{"formula": "ScMoAs₂₂Te₁₂Se₂₄", "sg": "No. 6", "xc": "r²SCAN+rVV10", "shear modulus [GPa]": 19, "Young's modulus (Y) [GPa]": 46}
{"formula": "Fe₇Sn", "sg": "No. 229", "case": "hydrogen interstitial (Hᵢ)", "xc": "DFT (r2SCAN)", "remark": "in a cell of 8 atoms", "binding energy of an extra hydrogen atom to the host lattice [eV]": -0.04, "ΔV on adding one H atom [Å3]": 3.7}
{"formula": "Lu₂Nb₃N", "sg": "No. 129", "xc": "DFT (r2SCAN)", "volume per atom [Å³ per atom]": 18.1}
{"formula": "ScNiAl", "sg": "No. 189", "xc": "DFT (r2SCAN)", "signed spin polarisation of the current (majority +, minority −) [%]": 0.00, "minimum directional plasma frequency [eV]": 3.63, "ω_p (maximum over directions) [eV]": 5.52, "ρλ product [10⁻¹⁶ Ω m²]": 10.9, "resistivity × electron MFP, best axis [10⁻¹⁶ Ω m²]": 7.0, "worst-axis ρλ product [10⁻¹⁶ Ω m²]": 15.1}
{"formula": "SrSn₂Bi", "sg": "No. 166", "case": "neutral bismuth vacancy (VBi)", "xc": "DFT (r2SCAN)", "vacancy-induced Δμ_tot [μB]": 0.00}
{"formula": "Ba₃FeW₂O₁₂", "sg": "No. 15", "xc": "DFT (r2SCAN)", "volume per atom [Å³ per atom]": 16.4}
{"formula": "Cs₂Cd₃Te₄", "sg": "No. 72", "xc": "r²SCAN+rVV10", "shear modulus [GPa]": 10, "Young's modulus (Y) [GPa]": 26}
{"formula": "Cd₂Sb₂O₇ (cadmium pyroantimonate)", "sg": "No. 227", "xc": "DFT (r2SCAN)", "K_0 [GPa]": 178}
{"formula": "KHfAsSe", "sg": "No. 160", "xc": "DFT (r2SCAN)", "calculated density [g/cm³]": 5.96, "formation energy ΔE_cp relative to the most competing phases [meV/atom]": 23, "E_coh [eV atom⁻¹]": 4.43}
{"formula": "Zr3Nb2MnGe3", "sg": "Immm", "case": "(001) surface", "xc": "DFT (r2SCAN)", "vacuum work function [eV]": 3.28}
{"formula": "Ca2ThN2", "sg": "R-3m", "xc": "r²SCAN+rVV10", "mean surface energy of the equilibrium morphology [J/m^2]": 0.83, "flatness of the equilibrium crystal habit": 1.22, "elongation of the Wulff shape": 1, "5 nm particle formation energy [eV atom⁻¹]": -1.149}
{"formula": "Ba3Ge2Si2Se", "sg": "I4cm", "xc": "DFT (r2SCAN)", "magnetic moment per atom [Bohr magnetons per atom]": 0.00}
{"formula": "Al5GeSe4", "sg": "P-3m1", "xc": "DFT (r2SCAN)", "computed band gap [eV]": 0.00}
{"formula": "Re3TcGa2Al2Si4", "sg": "P4mm", "xc": "hybrid DFT (HSE06)", "computed band gap [eV]": 0.82}
{"formula": "Hf₂TaGaC₂", "sg": "No. 164", "xc": "DFT (r2SCAN)", "K_0 [GPa]": 179}
{"formula": "PrRhS₃", "sg": "No. 63", "xc": "DFT (r2SCAN)", "lowest formation energy of an A_B + B_A antisite defect pair [eV]": 3.08}
{"formula": "HfNb₃O₆", "sg": "No. 148", "xc": "DFT-PBEsol", "computed minimum direct energy gap [eV]": 1.21, "computed band-gap energy (incl. SOC) [eV]": 0.99}
{"formula": "monoclinic barium bismuthate", "sg": "No. 12", "case": "neutral bismuth vacancy (VBi), Bi-rich", "xc": "DFT (r2SCAN)", "energy of formation [eV]": 3.76}
{"formula": "KBa₇Bi₂SbTe₃", "sg": "No. 1", "xc": "r²SCAN+rVV10", "shear modulus [GPa]": 17, "Young's modulus (Y) [GPa]": 43}
{"formula": "Li₂YAlO₄", "sg": "No. 121", "xc": "hybrid DFT (HSE06)", "computed minimum direct energy gap [eV]": 7.11, "calculated density [g/cm³]": 3.94, "formation energy ΔE_cp relative to the most competing phases [meV/atom]": 71}
{"formula": "Al₅O₃N₃", "sg": "No. 157", "xc": "DFT (r2SCAN)", "computed minimum direct energy gap [eV]": 4.08}
{"formula": "Ta₂Co₂AlSb", "sg": "No. 122", "case": "(101)-oriented surface, ISPIN = 1", "xc": "r²SCAN+rVV10", "specific surface energy [J/m^2]": 2.75}
{"formula": "HfSiO₄ (hafnium silicate)", "sg": "No. 141", "xc": "DFT (r2SCAN)", "shear modulus [GPa]": 114, "Young's modulus (Y) [GPa]": 296, "measured": "Young's modulus 297 GPa (powder, nanoindentation)"}
{"formula": "pyrite iridium ditelluride", "case": "(201)-oriented surface", "xc": "r²SCAN+rVV10", "specific surface energy [J/m^2]": 0.74}